Calculated properties

## NaNb6O15F (Amm2)
r2SCAN meta-GGA results
V/N: 12.9 Å^3/atom

## BaAg2Sb2 (P4/nmm)
r2SCAN+rVV10 results
V/N: 26.8 Å^3/atom

## CuAu (C2/m)
r2SCAN meta-GGA results
V/N: 14.5 Å^3/atom
observed: CuAu (P4/mmm): volume = 14.39 Å³/atom (diffraction)

## GaH2Cl3 (Cmcm)
r2SCAN+rVV10 results
V/N: 20.3 Å^3/atom

## Ta5W (Cmmm)
r2SCAN meta-GGA results
V/N: 17.6 Å^3/atom

## Cs2AgSb (Cmcm)
r2SCAN+rVV10 results
V/N: 40.8 Å^3/atom

## Li2IrCl6 (Pnnm)
r2SCAN meta-GGA results
V/N: 21.3 Å^3/atom

## La6RuBr10 (P-1)
r2SCAN+rVV10 results
V/N: 32.9 Å^3/atom

## Nd2Cu2O5 (Pbam)
r2SCAN meta-GGA results
V/N: 12.0 Å^3/atom

## La2ZnSe4 (P2_1/m)
r2SCAN+rVV10 results
V/N: 26.3 Å^3/atom

## La4Pt3Si (Pmm2)
r2SCAN meta-GGA results
V/N: 25.7 Å^3/atom

## Ti5Ru4Ga (P4/mmm)
r2SCAN meta-GGA results
V/N: 14.6 Å^3/atom

## BaEuSn (Pnma)
r2SCAN meta-GGA results
V/N: 39.8 Å^3/atom

## CoTi2Te4 (C2/m)
r2SCAN meta-GGA results
V/N: 23.8 Å^3/atom

## BaPd6In6 (Immm)
r2SCAN meta-GGA results
V/N: 19.9 Å^3/atom

## Ti4Ru5Zn (P4/mmm)
r2SCAN meta-GGA results
V/N: 14.2 Å^3/atom

## BaAu2P (I-4m2)
r2SCAN+rVV10 results
V/N: 24.2 Å^3/atom

## V12CuAl3 (Pmmm)
r2SCAN meta-GGA results
V/N: 13.6 Å^3/atom

## Tl2Fe3S4 (Ibam)
r2SCAN meta-GGA results
V/N: 21.6 Å^3/atom
observed: volume = 21.13 Å³/atom (diffraction)

## SrPd4CuIn2 (R-3m)
r2SCAN meta-GGA results
V/N: 19.4 Å^3/atom

## Hf2TiNi2Pd2As4 (Pm)
r2SCAN meta-GGA results
V/N: 16.3 Å^3/atom

## Y4Ru7Ge6 (Im-3m)
r2SCAN meta-GGA results
V/N: 17.0 Å^3/atom

## Ti2Mn12P7 (P-6)
r2SCAN meta-GGA results
V/N: 12.5 Å^3/atom

## C12H9BrClN3O4 (P-1)
r2SCAN+rVV10 results
V/N: 11.1 Å^3/atom